Computed values

r2SCAN run on Cd3Na2F8 (R-3m) finished: shear modulus = 13 GPa, Young's modulus = 34 GPa
r2SCAN+rVV10 run on Mo2C (Pbcn) finished: shear modulus = 159 GPa, Young's modulus = 409 GPa [experiment: shear modulus = 139 GPa (ultrasonic pulse-echo), Young's modulus = 351 GPa (ultrasonic pulse-echo)]
r2SCAN run on LiGeSe2 (P-1) finished: shear modulus = 12 GPa, Young's modulus = 31 GPa
r2SCAN run on SrZn2O3 (Cmc21) finished: shear modulus = 29 GPa, Young's modulus = 81 GPa
r2SCAN run on Li2CuSn (F-43m) finished: shear modulus = 38 GPa, Young's modulus = 93 GPa
r2SCAN run on ZrTl2O3 (Pnma) finished: shear modulus = 23 GPa, Young's modulus = 56 GPa
r2SCAN run on LiGeS2 (P-1) finished: shear modulus = 11 GPa, Young's modulus = 29 GPa
r2SCAN+rVV10 run on Cu3SnTe4 (I-42m) finished: shear modulus = 20 GPa, Young's modulus = 54 GPa
r2SCAN run on Sc2C (P-3m1) finished: shear modulus = 35 GPa, Young's modulus = 91 GPa
r2SCAN run on Pd3Sc2 (Cmcm) finished: shear modulus = 28 GPa, Young's modulus = 78 GPa
r2SCAN run on Ga2NiZr6 (P-62m) finished: shear modulus = 56 GPa, Young's modulus = 143 GPa
PBEsol run on BiCuOTe (P4/nmm) finished: shear modulus = 27 GPa, Young's modulus = 74 GPa